DFT results

With PBEsol, we obtain for the (100) surface of PtPdGe2 (Pmn21) (9.1 Å film) a computed band gap of 0.00 eV. With PBE, we obtain for the (100) surface of ScIn2N3 (Cmc21) (5.3 Å film) a computed band gap of 0.77 eV. Calculations on CaAs2O6 (P-31m, no. 162) with r²SCAN+D3(BJ) yield a computed band gap of 4.47 eV. Calculations on InP (I-4m2, no. 119) with PBE+D3(BJ) yield a computed band gap of 0.57 eV. Experiment gives InP (F-43m) a band gap of 1.34 eV (298 K). Calculations on GaAlO3 (R-3) with revPBE+D3(BJ) yield a computed band gap of 4.18 eV. As measured, GaAlO3 (alloy, R-3c) has a band gap of 6.45 eV (film, XPS energy-loss onset). With PBE, we obtain for SbTaO4 (Pnna, no. 52) a computed band gap of 3.07 eV. Experiment gives SbTaO4 (Pna21) a band gap of 3.7 eV (powder, diffuse reflectance). Calculations on hawleyite (CdS) with PBE0@PBE yield a computed band gap of 2.68 eV. In the lab, CdS (F-43m) shows a band gap of 2.4 eV (zincblende, 300 K, direct). Calculations on an isolated sheet of MoSeTe (P-3m1, no. 164) (3-layer stack) with HSE06@PBE yield a computed band gap of 1.00 eV. Calculations on ordered TaAs1.5P0.5 (Cm, no. 8) with r²SCAN yield a computed band gap of 0.00 eV. Calculations on MgZn2HgSe4 (Pmm2) with HSE06@PBE yield a computed band gap of 1.51 eV. Calculations on ordered Sr0.5Ca0.5ZrO3 (I-42m, no. 121) with PBEsol yield a computed band gap of 3.69 eV. Calculations on the (110) surface of ZnTe (F-43m) (10.6 Å film) with HSE06@PBE yield a computed band gap of 2.46 eV. As measured, bulk ZnTe (zincblende, F-43m) has a band gap of 2.3 eV. Calculations on ordered Hf0.5Ti0.5S2 (P2/m, no. 10) with SCAN yield a computed band gap of 0.34 eV. Calculations on ScInO3 (R3c, no. 161) with B3LYP yield a computed band gap of 4.53 eV. With PBEsol, we obtain for a thin film exposing the (010) face of Be3ZnO4 (about 10 Å thick, orientation given in the ordered crystal's axes, with selenium in place of the outermost oxygen) a computed band gap of 0.00 eV. Calculations on SrCdZnAs2(11-20) (P3m1, no. 156) (film thickness 4.3 Å) with PBE yield a computed band gap of 1.12 eV. Calculations on MnWSi2 (Amm2, no. 38) with PBE yield a computed band gap of 0.00 eV. Calculations on As2Se3 (C2/m, no. 12) with PBE yield a computed band gap of 0.48 eV. Measurements on As2Se3 (P21/c) find a band gap of 1.99 eV (single crystal, 10 K, electroabsorption). Calculations on an isolated sheet of Bi3SbTe6 (Cm, no. 8) (2-layer stack) with PBE+D4 yield a computed band gap of 0.50 eV. Calculations on Pb2ZrSnO6 (P4mm, no. 99) with PBE0 yield a computed band gap of 4.18 eV. With revPBE, we obtain for Fe2CoPt3Ni2 (R3m, no. 160) a computed band gap of 0.00 eV. Calculations on PdPTe (Cm, no. 8) with PBEsol yield a computed band gap of 0.00 eV. Calculations on Y2O3 (Pbcn) with r²SCAN yield a computed band gap of 4.89 eV. Measurements on Y2O3 (Ia-3) find a band gap of 5.6 eV (approximate). Calculations on chalcopyrite LiGaSe2(110) (film thickness 10.4 Å) with MS2 yield a computed band gap of 2.83 eV. As measured, bulk LiGaSe2 (I-42d) has a band gap of 3.3 eV (powder, diffuse reflectance). With PBE, we obtain for the (10-10) surface of InScS3 (P63/mmc) (14.4 Å film) a computed band gap of 0.93 eV. With HSEsol, we obtain for chalcopyrite CuGaSe2(110) (film thickness 10.0 Å) a computed band gap of 1.87 eV. When bulk CuGaSe2 (chalcopyrite, I-42d) is measured, the band gap is 1.72 eV. Calculations on Cr2VTe4 (C2/m) with PBEsol yield a computed band gap of 0.00 eV. Calculations on hexagonal CdTe with HSE06@PBE yield a computed band gap of 1.28 eV. When CdTe (P63mc) is measured, the band gap is 1.47 eV (film, UV-Vis absorption). Calculations on LuAu2In(110) (Fm-3m, no. 225) (film thickness 7.4 Å) with PBEsol yield a computed band gap of 0.00 eV. Calculations on Y2ScAlN4 (I4/mmm) with HSE06 yield a computed band gap of 1.49 eV. With HSE06@PBE, we obtain for BeCd4Se2Te3 (Cm, no. 8) a computed band gap of 1.32 eV. With HSE06@PBE, we obtain for Na3LiI4 (Pm-3m) a computed band gap of 4.64 eV.